Q: What does DFT (PBEsol) give for a (11-20) surface slab of NbPtCu (approx. thickness 9 Å, Mn instead of the outermost Cu)?
A: The nearest-neighbor distance averaged over all atoms is 2.585 Å, the separation of the outermost nuclei along the surface normal is 7.121 Å and the distance from a substituted site to the nearest host atom in the film is 2.601 Å.

Task: estimate the hybrid DFT (HSE06) result for MgZn2Se2S in Cm.
Answer: volume 23.0 Å³/atom

Task: estimate the optB88-vdW result for Sb3AsTe3 in Pm.
Answer: computed VBM–CBM gap 0.00 eV

Task: estimate the r2SCAN+D3(BJ)-ATM result for neutral Zr on the Ag site in Zr2AgAl in P4/mmm (32-atom cell, μi = μi(pure element)).
Answer: energy of formation 0.91 eV

Task: estimate the DFT (r2SCAN) result for F incorporated on the N sublattice (site 1 of 2) in Ta2N in P-31m (substitution level 1/9).
Answer: lattice parameter a 5.304 Å, c-axis lattice parameter 4.978 Å, doped-site bond distance d_avg, averaged over the 6 nearest neighbours 2.261 Å and lattice volume change on a per-atom basis 1.473 %

Task: estimate the DFT (r2SCAN) result for a neutral Zr vacancy defect (site 5 of 5) in Zr4CN3 in P-1 (32-atom host supercell).
Answer: DOS within ~0.4 eV of EF 0.233 states/eV per atom

Q: What does HSE03 give for neutral Ca on the Sc site in CaScPt2Al in I-4m2 (45-atom host supercell)?
A: The DOS within ~0.4 eV of EF is 0.449 states/eV per atom.

Task: estimate the PET-OMat-S (machine-learned potential) result for Ta2Rh2In in I4/mmm.
Answer: enthalpy of formation -0.43 eV per atom

Task: estimate the RS-DDH result for Cl incorporated on the B sublattice (site 1 of 5) in MgB7 in C2/m (substitution level 1/56).
Answer: computed largest energy gap near the Fermi level 0.605 eV and computed energy gap between occupied and unoccupied states 0.605 eV
Experiment gives undoped MgB7 (Imma) a band gap of 1.9 eV (single crystal, UV-vis spectroscopy).

Task: estimate the DFT (r2SCAN) result for the (100) surface of Ba4Bi2S in C2/m (12.3 Å film).
Answer: VBM depth below vacuum 2.31 eV

Q: What does hybrid DFT (HSE06) give for Sr2CaInN in P4/mmm?
A: The DOS within ~0.4 eV of EF is 0.650 states/eV per atom.

Task: estimate the r2SCAN+D3(BJ) result for wolframite-type GaTaO4 in P2/c.
Answer: static dielectric constant κ 20.8

Task: estimate the r2SCAN+rVV10 result for a neutral Sr vacancy defect in Sr2CaZn3Sn4 in P-4m2 (30-atom cell, μi = μi(pure element)) (remark: doubtful: it includes the strain energy of another functional's geometry).
Answer: energy of formation 3.41 eV

Task: estimate the MACE-MPA-0 (machine-learned potential) result for a neutral P-on-As antisite (site 2 of 5) in Ga6Al2P3As5 in Pm (32-atom cell, from the pure elements).
Answer: energy of formation -0.19 eV

Task: estimate the MGGAC result for Co incorporated on the Ni sublattice in PtPdNi2Si2 in P4mm (substitution level 1/8).
Answer: DOS within ~0.4 eV of EF 0.186 states/eV per atom

Q: What does hybrid DFT (HSE06) give for Cd2HgSeTe2 in C2?
A: The computed largest energy gap near the Fermi level is 0.974 eV and the computed energy gap between occupied and unoccupied states is 0.974 eV.

Q: What does DFT (PBEsol) give for La3RhZn3Ge2 in P-62m?
A: The enthalpy of formation is -0.67 eV per atom.

Task: estimate the DFT (LDA) result for Ru5Pt4(001) surface in I4/mmm (slab thickness = 7.6 Å).
Answer: work function 5.36 eV

Q: What does LDA+SOC give for Fe substituting for Nb in NbS in P-6m2 (25% Fe)?
A: The DOS within ~0.4 eV of EF is 0.653 states/eV per atom, the total magnetization of the cell is 0.000 Bohr magnetons and the largest atomic spin magnetic moment is 0.000 Bohr magnetons.

Task: estimate the DFT (PBEsol) result for N incorporated on the O sublattice in CaBiO2I in Cmcm (substitution level 1/12).
Answer: total magnetization of the cell 1 Bohr magnetons and largest atomic spin magnetic moment 0.479 Bohr magnetons

Task: estimate the hybrid DFT (HSE06) result for Cd substituting for Zn in Cu2ZnSnS4 in I-42m (1 in 4) (remark: doubtful: it includes the strain energy of another functional's geometry).
Answer: ΔE_sub 0.48 eV

Task: estimate the rigid-ion Morse (force field) result for SrCa5O6 in C2/m.
Answer: modulus of rigidity (Hill average) 60.34 GPa, polycrystalline Young's modulus (Hill) 153.0 GPa, Poisson's ratio (Hill) 0.268, aggregate compressional wave velocity VP 7.116 km/s, speed of sound (shear waves, polycrystal) 4.007 km/s and θD from elastic constants 548.9 K

Q: What does PET-OMat-S (machine-learned potential) give for Hf2V3Fe in P6_3/mmc (remark: without LO-TO splitting)?
A: The highest phonon wavenumber at q = 0 (without LO–TO splitting) is 326 cm^-1.

Q: What does DFT (r2SCAN) give for neutral Cu at an interstitial site in ordered In0.375Al0.625P0.75Sb0.25 in Cm (48-atom host supercell)?
A: The largest displacement magnitude among host-lattice atoms is 2.203 Å.